Calculated properties

Neutral Au on the Pt site (AuPt) in PtAu<sub>7</sub> (space group Fm-3m, cubic) (32-atom supercell, Au-rich conditions) was studied in r2SCAN+SOC (remark: doubtful: it includes the strain energy of another functional's geometry), where its formation energy equals -0.04 eV.
Within HSE06, Ca<sub>4</sub>MgTe<sub>5</sub>(11-20) surface (space group R-3m, rhombohedral) (4.4 Å thick film) is found to have a surface energy of 0.46 J/m².
Within LDA, a neutral O interstitial (O<sub>i</sub>) in Sc<sub>6</sub>AsP<sub>2</sub>Sb<sub>3</sub> (space group C2/m, monoclinic) (vs. pure elements, 36 atoms/cell) (remark: doubtful: it includes the strain energy of another functional's geometry) is found to have a formation energy of -2.80 eV.
Within r2SCAN+rVV10, a neutral Li monovacancy (v<sub>Li</sub>) (site 5 of 5) in beta-Li<sub>3</sub>VF<sub>6</sub> (supercell size: 60 atoms) is found to have a net spin moment of the cell of 11 μB and a largest spin moment on one atom of 1.585 μB.
Pb<sub>6</sub>Se<sub>5</sub>Te(10-10) surface (space group P-3m1, trigonal) (11.3 Å thick film) was studied in MS0 (remark: doubtful: it includes the strain energy of another functional's geometry), where its surface energy equals 0.37 J/m².
Within HSE06, a neutral Zn monovacancy (VZn) (5-fold site) in Y<sub>2</sub>AuZn<sub>5</sub> (space group P2<sub>1</sub>/m, monoclinic) (supercell size: 32 atoms) is found to have a density of states within about 0.4 eV of the Fermi level of 0.451 states/eV per atom.
Within SevenNet-l3i5 (machine-learned potential), HfAu5Zn4 (space group P4/mmm) (remark: without LO-TO splitting) is found to have a highest zone-center phonon of 143 cm⁻¹.
Within PBEsol+U, MnC4N6 (space group P42/mnm) (remark: not the ground state) is found to have a largest spin moment on one atom of 4.597 μB. Experiment gives MnC4N6 (Pnnm) an ordered moment of 4.61 μB (for Mn, neutron powder diffraction).
InAl<sub>2</sub>B<sub>2</sub>As<sub>5</sub>(11-20) surface (space group R3m, rhombohedral) (5.7 Å thick film) was studied in HISS, where its electron affinity equals 4.12 eV.
Within PBEsol, substitutional Co (CoRh) in face-centered cubic Rh (on 1 of 27 sublattice sites) is found to have a density of states within about 0.4 eV of the Fermi level of 1.396 states/eV per atom, a spin polarisation near the Fermi level of 2.21 %, a net spin moment of the cell of 2.07 μB and a largest spin moment on one atom of 1.492 μB.
A neutral H interstitial (H<sub>i</sub>) in Mo<sub>2</sub>Si<sub>3</sub>C<sub>5</sub> (space group Cm, monoclinic) (vs. pure elements, 30 atoms/cell) was studied in PBEsol, where its formation energy equals 0.35 eV.
Y<sub>4</sub>SnTe<sub>4</sub> (space group C2/m, monoclinic) was studied in r2SCAN+SOC, where its density of states within about 0.4 eV of the Fermi level equals 0.110 states/eV per atom.
ZnInGa (space group P4/nmm, tetragonal) was studied in vdW-DF3-opt2, where its volume equals 20.1 Å³ per atom.
Within PBEsol, PuPt(001) surface (space group Cmcm, orthorhombic) (4.2 Å thick film) is found to have a magnetic moment of 2.78 μB per atom.
Within r²SCAN, a Pd atom occupying an Au lattice site (PdAu) in NbAu<sub>2</sub> (space group P6/mmm, hexagonal) (on 1 of 18 sublattice sites) is found to have a lattice constant a of 4.652 Å, a lattice constant c of 2.739 Å, a mean distance from the doped site to its 11 nearest neighbours of 2.848 Å and a change in volume per atom of -0.580 %.
A neutral Nb interstitial in SrNbIr2Al (space group I-4m2) (25-atom cell, from the pure elements) was studied in r²SCAN, where its formation energy equals 2.03 eV.
A Sc atom occupying a Hf lattice site (ScHf) (site 2 of 2) in Hf<sub>3</sub>TaRu<sub>4</sub> (space group P4/mmm, tetragonal) (on 1 of 12 sublattice sites) was studied in PBEsol, where its density of states within about 0.4 eV of the Fermi level equals 0.530 states/eV per atom.
NbCuAl(100) surface (space group I4mm, tetragonal) (5.7 Å thick film) was studied in HSE06, where its density of states within about 0.2 eV of the Fermi level equals 0.319 states/eV per atom.
Within PBEsol, Mg<sub>3</sub>Ir<sub>2</sub>PdIn<sub>3</sub> (space group P-62m, hexagonal) is found to have a lowest optical phonon at the zone centre (negative if imaginary) of 67.89 cm⁻¹.
Within HSE12s, PtCu<sub>2</sub>Al(110) surface (space group F-43m, cubic) (4.2 Å thick film) is found to have a calculated band gap of 0.00 eV.
A neutral O interstitial (O<sub>i</sub>) in Sr<sub>2</sub>Au<sub>2</sub>Al (space group Fdd2, orthorhombic) (vs. pure elements, 30 atoms/cell) was studied in BLYP (remark: doubtful: it includes the strain energy of another functional's geometry), where its formation energy equals -5.03 eV.
Within LDA, BaSrIrO<sub>4</sub> (space group Cmcm, orthorhombic) is found to have a density of states within about 0.4 eV of the Fermi level of 0.471 states/eV per atom.
A P atom occupying a S lattice site (PS) (next to 1 Co and 3 Cr) in Cr<sub>4</sub>CoGaS<sub>8</sub> (space group F-43m, cubic) (on 1 of 32 sublattice sites) was studied in r²SCAN, where its lattice constant a equals 9.965 Å, its mean distance from the doped site to its 4 nearest neighbours equals 2.350 Å and its change in volume per atom equals 0.887 %.
CrRu<sub>3</sub>(100) surface (space group Imm2, orthorhombic) (6.7 Å thick film) was studied in r²SCAN (remark: doubtful: the cells may be in different spin or electronic states, so their differences needn't come from the stated change), where its distance between the film's outermost nuclei equals 5.643 Å and its shortest distance between two atoms equals 2.522 Å.
Mg<sub>2</sub>Zn<sub>3</sub>SSe<sub>4</sub> (space group Imm2, orthorhombic) was studied in PET-OMat-S (machine-learned potential), where its bulk modulus equals 53 GPa.
Within PBEsol, an Al atom occupying a Ti lattice site (AlTi) in hexagonal TiB<sub>2</sub> (on 1 of 8 sublattice sites) is found to have a density of states within about 0.4 eV of the Fermi level of 0.136 states/eV per atom.
ordered In<sub>0.75</sub>Al<sub>0.25</sub>Sb(100) surface (space group C2/m, monoclinic) (7.0 Å thick film) was studied in r²SCAN, where its surface energy equals 0.51 J/m².
Within LDA, a sheet of MnC2O6 (space group R-3) (1 layer) is found to have an electron affinity of 6.51 eV.
Within r²SCAN, Ga<sub>5</sub>P<sub>2</sub>As<sub>2</sub>Sb(100) surface (space group C2, monoclinic) (8.9 Å thick film) is found to have a surface energy of 1.06 J/m².
Within PBEsol, a neutral He interstitial (He<sub>i</sub>) in Cr<sub>2</sub>AgS<sub>4</sub> (space group I4<sub>1</sub>/amd, tetragonal) (vs. pure elements, 28 atoms/cell) (remark: doubtful: the cell, or its vacuum, may be too small for this result) is found to have a formation energy of 2.36 eV.
A sheet of MnS2O6F2 (space group P-3) (2 layers) was studied in LDA+U, where its cleavage energy equals 0.29 J/m².
Zr<sub>6</sub>MoRh (space group I4/mmm, tetragonal) was studied in WC, where its density of states within about 0.2 eV of the Fermi level equals 1.097 states/eV per atom.